DFT results

PET-OMat-S (machine-learned potential) run on AgCu2Ru5 (#8) finished: arithmetic mean of the Voigt and Reuss shear moduli = 76.86 GPa, isotropic Young's modulus in the Voigt–Reuss–Hill (VRH) scheme = 204.3 GPa, Poisson's ratio ν_H in the Hill approximation = 0.329, isotropic aggregate V_P = 5.214 km/s, isotropic aggregate V_S = 2.633 km/s, Debye characteristic temperature from elastic data = 365.9 K
PET-OMat-S (machine-learned potential) run on CuCoPtPd (#47) finished: arithmetic mean of the Voigt and Reuss shear moduli = 61.72 GPa, isotropic Young's modulus in the Voigt–Reuss–Hill (VRH) scheme = 164.2 GPa, Poisson's ratio ν_H in the Hill approximation = 0.330, isotropic aggregate V_P = 4.342 km/s, isotropic aggregate V_S = 2.185 km/s, Debye characteristic temperature from elastic data = 305.5 K
MACE-MPA-0 (machine-learned potential) run on Co4SiGe (Pmc21), on the lattice of Ru4SiGe finished: arithmetic mean of the Voigt and Reuss shear moduli = 32.05 GPa, isotropic Young's modulus in the Voigt–Reuss–Hill (VRH) scheme = 80.77 GPa, Poisson's ratio ν_H in the Hill approximation = 0.260, isotropic aggregate V_P = 3.801 km/s, isotropic aggregate V_S = 2.165 km/s, Debye characteristic temperature from elastic data = 300.0 K
rev-vdW-DF2 run on C5N4 (#161) finished: arithmetic mean of the Voigt and Reuss shear moduli = 8.72 GPa, isotropic Young's modulus in the Voigt–Reuss–Hill (VRH) scheme = 20.06 GPa, C11 = 20.60 GPa, C12 = 2.22 GPa, C13 = 2.83 GPa
vdW-DF2 run on PtCuO2 (#10) finished: arithmetic mean of the Voigt and Reuss shear moduli = 36.81 GPa, isotropic Young's modulus in the Voigt–Reuss–Hill (VRH) scheme = 100.4 GPa, Poisson's ratio ν_H in the Hill approximation = 0.364, isotropic aggregate V_P = 4.355 km/s, isotropic aggregate V_S = 2.016 km/s, Debye characteristic temperature from elastic data = 285.2 K
PET-OMat-S (machine-learned potential) run on Nb3MoAl2B2 (#156) finished: arithmetic mean of the Voigt and Reuss shear moduli = 94.78 GPa, isotropic Young's modulus in the Voigt–Reuss–Hill (VRH) scheme = 236.4 GPa, C11 = 259.4 GPa, C12 = 95.57 GPa, C13 = 108.3 GPa, C33 = 261.0 GPa
GFN1-xTB (tight binding) run on WPd8 (#139) finished: arithmetic mean of the Voigt and Reuss shear moduli = 46.42 GPa, isotropic Young's modulus in the Voigt–Reuss–Hill (VRH) scheme = 126.7 GPa, C11 = 216.2 GPa, C12 = 114.2 GPa, C13 = 135.5 GPa, C33 = 198.2 GPa
r2SCAN run on W3Pt (#223), at the lattice parameters of V3Pt finished: arithmetic mean of the Voigt and Reuss shear moduli = 173.7 GPa, isotropic Young's modulus in the Voigt–Reuss–Hill (VRH) scheme = 472.0 GPa, C11 = 1018 GPa, C12 = 325.4 GPa, C44 = 105.2 GPa, Poisson's ratio ν_H in the Hill approximation = 0.359
SevenNet-l3i5 (machine-learned potential) run on MgCu2ZnO4 (C2) finished: arithmetic mean of the Voigt and Reuss shear moduli = 28.02 GPa, isotropic Young's modulus in the Voigt–Reuss–Hill (VRH) scheme = 77.92 GPa, highest zone-center phonon frequency of the computed cell = 528.3 1/cm, energy measured from that of the Pmm2 ordering with an unlike-pair fraction of 100% = 15.23 meV atom⁻¹, Poisson's ratio ν_H in the Hill approximation = 0.390, isotropic aggregate V_P = 5.524 km/s
MACE-MPA-0 (machine-learned potential) run on hexagonal WC finished: arithmetic mean of the Voigt and Reuss shear moduli = 255.9 GPa, isotropic Young's modulus in the Voigt–Reuss–Hill (VRH) scheme = 655.1 GPa, C11 = 833.7 GPa, C12 = 306.1 GPa, C13 = 313.0 GPa, C33 = 942.7 GPa; vs measured: shear modulus = 282 GPa (hexagonal), Young's modulus = 708.04 GPa (hexagonal, 293 K), C11 = 720 GPa (single crystal), C12 = 254 GPa (single crystal), C13 = 267 GPa (single crystal), C33 = 972 GPa (single crystal, ultrasonic pulse-echo)
SevenNet-0 (machine-learned potential) run on CuIn2PSe2 (#119) finished: arithmetic mean of the Voigt and Reuss shear moduli = 21.00 GPa, isotropic Young's modulus in the Voigt–Reuss–Hill (VRH) scheme = 55.65 GPa, C11 = 86.82 GPa, C12 = 31.42 GPa, C13 = 42.21 GPa, C33 = 72.33 GPa
SevenNet-0 (machine-learned potential) run on Mn3SnGe2 (#191) finished: arithmetic mean of the Voigt and Reuss shear moduli = 44.83 GPa, isotropic Young's modulus in the Voigt–Reuss–Hill (VRH) scheme = 118.5 GPa, C11 = 162.1 GPa, C12 = 70.27 GPa, C13 = 88.24 GPa, C33 = 180.8 GPa
PET-OMAD-S+D3(BJ) (machine-learned potential) run on Rb2ZnSnTe4 (#121), at the lattice parameters of Rb2CdSnTe4 finished: arithmetic mean of the Voigt and Reuss shear moduli = 13.84 GPa, isotropic Young's modulus in the Voigt–Reuss–Hill (VRH) scheme = 34.10 GPa, C11 = 37.91 GPa, C12 = 13.17 GPa, C13 = 9.81 GPa, C33 = 50.20 GPa
PET-MAD-S 1.6 (machine-learned potential) run on Au2SnBi (Cm) finished: arithmetic mean of the Voigt and Reuss shear moduli = 16.98 GPa, isotropic Young's modulus in the Voigt–Reuss–Hill (VRH) scheme = 47.28 GPa, highest zone-center phonon frequency of the computed cell = 157.8 1/cm, ΔE vs. Pmmn order = 5.179 meV atom⁻¹, Poisson's ratio ν_H in the Hill approximation = 0.393, isotropic aggregate V_P = 2.784 km/s
PET-OMat-S (machine-learned potential) run on Sc5RuAu4 (#123) finished: arithmetic mean of the Voigt and Reuss shear moduli = 39.10 GPa, isotropic Young's modulus in the Voigt–Reuss–Hill (VRH) scheme = 104.9 GPa, C11 = 153.5 GPa, C12 = 87.13 GPa, C13 = 91.35 GPa, C33 = 141.9 GPa
PET-OMat-S (machine-learned potential) run on Pt2B (#123) finished: arithmetic mean of the Voigt and Reuss shear moduli = 62.56 GPa, isotropic Young's modulus in the Voigt–Reuss–Hill (VRH) scheme = 173.1 GPa, highest zone-center phonon frequency of the computed cell = 266.1 1/cm, Poisson's ratio ν_H in the Hill approximation = 0.383
LDA run on B1 BeO finished: arithmetic mean of the Voigt and Reuss shear moduli = 182.8 GPa, isotropic Young's modulus in the Voigt–Reuss–Hill (VRH) scheme = 447.6 GPa, C11 = 369.9 GPa, C12 = 221.1 GPa, C44 = 328.4 GPa; vs measured: BeO (P63mc): shear modulus = 161.8 GPa (polycrystal, 298 K), Young's modulus = 380 GPa (ceramic, 298 K)
PBEsol run on α-NbO2 (I41/a) finished: arithmetic mean of the Voigt and Reuss shear moduli = 84.63 GPa, isotropic Young's modulus in the Voigt–Reuss–Hill (VRH) scheme = 226.2 GPa, C11 = 372.4 GPa, C12 = 112.1 GPa, C13 = 181.8 GPa; vs measured: shear modulus = 97.7 GPa (tetragonal, 298 K, Hill average from single-crystal constants, ultrasonic pulse), C11 = 433 GPa (single crystal, 293 K), C12 = 93 GPa (295 K, ultrasonic velocities), C13 = 173 GPa (295 K, ultrasonic velocities)
GFN1-xTB (tight binding) run on Sn5SiGe6 (#156) finished: arithmetic mean of the Voigt and Reuss shear moduli = 22.41 GPa, isotropic Young's modulus in the Voigt–Reuss–Hill (VRH) scheme = 60.02 GPa, C11 = 92.07 GPa, C12 = 49.62 GPa, C13 = 42.57 GPa, C33 = 107.3 GPa
Stillinger-Weber (force field) run on Zn3STe2 (Imm2) finished: arithmetic mean of the Voigt and Reuss shear moduli = 31.99 GPa, isotropic Young's modulus in the Voigt–Reuss–Hill (VRH) scheme = 85.17 GPa, Poisson's ratio ν_H in the Hill approximation = 0.331, isotropic aggregate V_P = 4.907 km/s, isotropic aggregate V_S = 2.466 km/s, Debye characteristic temperature from elastic data = 280.0 K
MACE-MPA-0 (machine-learned potential) run on V2MoO6 (#162) finished: arithmetic mean of the Voigt and Reuss shear moduli = 52.83 GPa, isotropic Young's modulus in the Voigt–Reuss–Hill (VRH) scheme = 143.8 GPa, C11 = 246.2 GPa, C12 = 171.0 GPa, C13 = 126.5 GPa, C33 = 220.2 GPa
PET-OMat-S (machine-learned potential) run on Mg4RhPdGe2 (#187) finished: arithmetic mean of the Voigt and Reuss shear moduli = 47.20 GPa, isotropic Young's modulus in the Voigt–Reuss–Hill (VRH) scheme = 118.8 GPa, C11 = 173.2 GPa, C12 = 80.72 GPa, C13 = 36.00 GPa, C33 = 117.2 GPa
PET-OMat-S (machine-learned potential) run on Ca2Fe2Ge2C (C2/m) finished: arithmetic mean of the Voigt and Reuss shear moduli = 48.75 GPa, isotropic Young's modulus in the Voigt–Reuss–Hill (VRH) scheme = 119.6 GPa, Poisson's ratio ν_H in the Hill approximation = 0.227, isotropic aggregate V_P = 5.314 km/s, isotropic aggregate V_S = 3.157 km/s, Debye characteristic temperature from elastic data = 405.3 K
rVV10 run on Ar (#225), pressurized to 4 GPa finished: arithmetic mean of the Voigt and Reuss shear moduli = 10.00 GPa, isotropic Young's modulus in the Voigt–Reuss–Hill (VRH) scheme = 26.65 GPa, C11 = 33.41 GPa, C12 = 23.11 GPa, C44 = 15.55 GPa; vs measured: Ar (solid, Fm-3m) at ambient pressure: shear modulus = 1 GPa (76.8 K, Hill average of single-crystal elastic constants), Young's modulus = 2.6 GPa (76.8 K, Hill average of single-crystal elastic constants)